First-principles data

Co<sub>2</sub>TeO<sub>6</sub> in #136 by r2SCAN+U (remark: without LO-TO splitting) → ω<sub>max</sub>(Γ) 811 cm⁻¹
AlPO<sub>4</sub>·2H<sub>2</sub>O in #14 by r²SCAN (remark: without LO-TO splitting) → ω<sub>max</sub>(Γ) 3534 cm⁻¹
antifluorite Rh<sub>2</sub>As by r²SCAN (remark: without LO-TO splitting) → ω<sub>max</sub>(Γ) 243 cm⁻¹
CrBaF<sub>6</sub> in #12 by r2SCAN+U (remark: has imaginary modes; without LO-TO splitting) → ω<sub>max</sub>(Γ) 617 cm⁻¹
TlIO<sub>3</sub> in #160 by r²SCAN (remark: without LO-TO splitting) → ω<sub>max</sub>(Γ) 747 cm⁻¹
1T'-TaTe2 in C2/m by r2SCAN+rVV10 (remark: has imaginary modes; without LO-TO splitting) → ω<sub>max</sub>(Γ) 229 cm⁻¹
Ca2GeO4 in P21/c by r²SCAN (remark: without LO-TO splitting) → ω<sub>max</sub>(Γ) 822 cm⁻¹
Sn<sub>2</sub>BaF<sub>6</sub> in #15 by r²SCAN (remark: without LO-TO splitting) → ω<sub>max</sub>(Γ) 456 cm⁻¹
In<sub>2</sub>Ba<sub>3</sub>O<sub>5</sub>Te in #123 by r²SCAN (remark: has imaginary modes; without LO-TO splitting) → ω<sub>max</sub>(Γ) 699 cm⁻¹
Ba<sub>2</sub>V<sub>3</sub>O<sub>9</sub>H in #11 by r2SCAN+U (remark: without LO-TO splitting) → ω<sub>max</sub>(Γ) 3301 cm⁻¹
FeSO<sub>3</sub> in #62 by r2SCAN+U (remark: without LO-TO splitting) → ω<sub>max</sub>(Γ) 968 cm⁻¹
LiZn(CO<sub>3</sub>)(OH) in #31 by r²SCAN (remark: without LO-TO splitting) → ω<sub>max</sub>(Γ) 3505 cm⁻¹
Pb<sub>3</sub>Zn<sub>3</sub>WO<sub>14</sub>P<sub>2</sub> in #150 by r²SCAN (remark: without LO-TO splitting) → ω<sub>max</sub>(Γ) 1067 cm⁻¹
CrNiMg<sub>6</sub>O<sub>8</sub> in #123 by r2SCAN+U (remark: has imaginary modes; without LO-TO splitting) → ω<sub>max</sub>(Γ) 643 cm⁻¹
Sr<sub>2</sub>CuO<sub>5</sub>C in #87 by r²SCAN (remark: without LO-TO splitting) → ω<sub>max</sub>(Γ) 1492 cm⁻¹
Ag2In2TeSe3 in C2 by r2SCAN+rVV10 (remark: without LO-TO splitting) → ω<sub>max</sub>(Γ) 208 cm⁻¹
γ-MnSe by r²SCAN (remark: without LO-TO splitting) → ω<sub>max</sub>(Γ) 218 cm⁻¹
antipolar orthorhombic HfO<sub>2</sub> by r²SCAN (remark: without LO-TO splitting) → ω<sub>max</sub>(Γ) 784 cm⁻¹ [lab value: HfO2 (P21/c): highest zone-centre phonon = 773 cm⁻¹ (Raman scattering)]
Sn<sub>3</sub>MgSe<sub>4</sub> in #166 by r2SCAN+rVV10 (remark: without LO-TO splitting) → ω<sub>max</sub>(Γ) 234 cm⁻¹
pyrochlore Ti<sub>2</sub>Bi<sub>2</sub>O<sub>7</sub> by r²SCAN (remark: has imaginary modes; without LO-TO splitting) → ω<sub>max</sub>(Γ) 741 cm⁻¹
UNa<sub>2</sub>O<sub>2</sub>Se<sub>2</sub> in #12 by r²SCAN (remark: without LO-TO splitting) → ω<sub>max</sub>(Γ) 767 cm⁻¹
Mn<sub>3</sub>Ba<sub>4</sub>O<sub>10</sub> in #64 by r2SCAN+U (remark: without LO-TO splitting) → ω<sub>max</sub>(Γ) 744 cm⁻¹
Bi3AsTe6 in R3m by r2SCAN+rVV10 (remark: without LO-TO splitting) → ω<sub>max</sub>(Γ) 175 cm⁻¹
Ti4Ge3Si in P21/m by r²SCAN (remark: without LO-TO splitting) → ω<sub>max</sub>(Γ) 390 cm⁻¹